Computed values

| crystal | space group | system | functional | remark | result | experimental value |
|---|---|---|---|---|---|---|
| rhombohedral CoRh3Sb4S4 | R3 | lattice fixed to that of CoRh3As4S4 | HSE | - | calculated minimum direct band gap 1.828 eV; reciprocal of the direction-averaged inverse hole effective mass 0.327 m₀ | - |
| tetragonal lead molybdate | I41/amd | - | r2SCAN+rVV10 | - | calculated minimum direct band gap 3.077 eV | - |
| triclinic Ag4Zn2SnSiO8 | P1 | - | HSE | - | calculated minimum direct band gap 1.700 eV | - |
| monoclinic ordered InBr0.8I0.2 | C2/m | - | DD-r2SCANH | - | calculated minimum direct band gap 2.114 eV | - |
| triclinic BaSrAl4O8 | P1 | - | r²SCAN | - | calculated minimum direct band gap 5.030 eV | - |
| hexagonal KBaAs | P-62m | - | HSE | - | calculated minimum direct band gap 1.189 eV | - |
| PbAs4Se7 | P-3m1 | - | HSE | - | calculated minimum direct band gap 0.719 eV | - |
| orthorhombic KInS2 | Pna21 | (100) biaxial strain, ε_∥ = +2%, ε_⊥ = 0 | HSE | - | calculated minimum direct band gap 3.004 eV | - |
| indium(III) chloride | - | atomically thin sheet, lattice fixed to that of InBr3 | HSE | - | calculated minimum direct band gap 4.897 eV | - |
| tetragonal Cs2AgCuBr6 | I4/mmm | - | r²SCAN | doubtful: the gap is so narrow that the bands may be crossed or inverted | calculated minimum direct band gap 0.179 eV | - |
| beta-gallium selenide | - | -0.5% [0001] uniaxial strain | HSE06+D3 | - | calculated minimum direct band gap 1.906 eV; median ħω of optical transitions 5.849 eV; strain-induced change in total energy 0.098 meV atom⁻¹; axial stress under uniaxial loading (tensile positive) -0.134 GPa | unstrained GaSe (P63/mmc): smallest direct gap 1.97 eV (powder, diffuse reflectance) |
| trigonal YbZn2P2 | P-3m1 | - | mBEEF | 4f levels left out | calculated minimum direct band gap 1.451 eV | - |